DFT results

Mg₃Mn₃CrO₈ (C2/m, monoclinic); PBE+U; ΔH_f: -2.44 eV/atom
GaAlP2 (P3m1); PBEsol+D3(BJ); ΔH_f: -0.42 eV/atom
Cd₃Se₂Te (P3m1, trigonal), (0001)-plane biaxial strain: +3%; bond-order (force field); strain energy: 12.96 meV atom⁻¹; average in-plane stress (σ_xx + σ_yy)/2 (tensile > 0): 2.324 GPa
Ga₂NP (P3̄m1, trigonal), at 1.5 gigapascals; rVV10; calculated energy gap: 0.00 eV
Nb₂W₂Se₅Te₃ (P3m1, trigonal); rev-vdW-DF2; volume: 23.2 Å3/atom
MgSnO2 (P4mm), at 6 GPa; PBEsol+D3; volume: 14.3 Å3/atom
TiZr2TaSi4 (Pmm2), +2.4% uniaxial strain along [010], other dimensions held; PBE; density of states within about 0.2 eV of the Fermi energy: 0.548 states/eV per atom; strain energy: 6.812 meV atom⁻¹; uniaxial stress (tension positive): 5.348 GPa
V2AlC MAX phase (P63/mmc); r2SCAN (remark: doubtful: it includes the strain energy of another functional's geometry); ΔH_f: -0.60 eV/atom [observed: formation enthalpy -188 kJ/mol (give or take 0.037, at 298 K, from a reaction's equilibrium temperature)]
InGaO3 (R32), -0.75% biaxial strain in the (0001) plane; PET-OMat-S (machine-learned potential); strain energy: 1.391 meV atom⁻¹; average in-plane stress (σ_xx + σ_yy)/2 (tensile > 0): -2.563 GPa
half-Heusler ZrCoSb (F-43m); PBE; static k value: 27.9
NiPS₃ (C2/m, monoclinic), ε_biax = +1.5% in the (001) plane, all other strains zero; rVV10; calculated minimum vertical band gap: 0.871 eV [observed: unstrained NiPS3 (monoclinic, C2/m): optical gap 1.6 eV]
FeI₂, freestanding sheet, in-plane ε_xx = ε_yy = -2.4%; HSE03 (remark: doubtful: this k-mesh is coarse for a metal); WF: 5.07 eV
η2-AlCu, ε_biax = +2.4% in the (001) plane, all other strains zero; LDA; ⟨d_NN⟩: 2.464 Å; shortest Al–X distance (X in the first shell): 2.392 Å; largest Al–ligand distance in the first coordination shell: 3.023 Å
La2O2Se (P-3m1), +2% uniaxial strain along [0001], other dimensions held; optB88-vdW; reciprocal of the direction-averaged inverse hole effective mass: 0.859 m_e
HfSi₂N₄ (Pm, monoclinic), -3% strain along [010], no Poisson relaxation; LDA; calculated energy gap: 2.13 eV
Fe₆PtPd₅ (P4/mmm, tetragonal), -0.8% strain applied along the [100] axis; PBE; length of lattice vector c: 22.74 Å; density: 10.66 g cm⁻³; ⟨d_NN⟩: 2.686 Å; shortest Pt–X distance (X in the first shell): 2.686 Å; largest Pt–ligand distance in the first coordination shell: 2.709 Å; mean lateral strain ε_lat: 0.198 %
HgTe (I4̄m2, tetragonal); PBEsol; density of states within about 0.2 eV of the Fermi energy: 0.392 states/eV per atom; avg. Fermi velocity v_F: 11.15 10⁵ m/s
InAlGa₂O₆ (Cm, monoclinic); SCAN (remark: doubtful: it includes the strain energy of another functional's geometry); ΔH_f: -2.26 eV/atom
Gd₃CeO₄ (Amm2, orthorhombic); HSEsol; maximum atom-resolved spin moment: 7.053 μ_B
TiSnS₄ (Cmmm, orthorhombic), using the HfSnS₄ cell parameters; r2SCAN (remark: doubtful); density of states within about 0.2 eV of the Fermi energy: 0.083 states/eV per atom
SnGe₃Si₂N₈ (Pm, monoclinic), -0.5% strain applied along the [100] axis; MACE-MPA-0 (machine-learned potential); strain energy: 0.164 meV atom⁻¹; uniaxial stress (tension positive): -0.846 GPa
Sc2Ti2S7 (C2/m); MACE-MPA-0 (machine-learned potential); ΔH_f: -1.41 eV/atom
wurtzite AlAs, using the GaAs cell parameters; GFN1-xTB (tight binding) (remark: without LO-TO splitting); highest phonon wavenumber at q = 0 (without LO–TO splitting): 294 1/cm [observed: unstrained AlAs (zinc blende, F-43m): highest zone-centre phonon 363 cm⁻¹ (Raman)]
CdZnW₂O₈ (P2, monoclinic), (100)-plane biaxial strain: +1.5%; PBEsol; calculated energy gap: 2.85 eV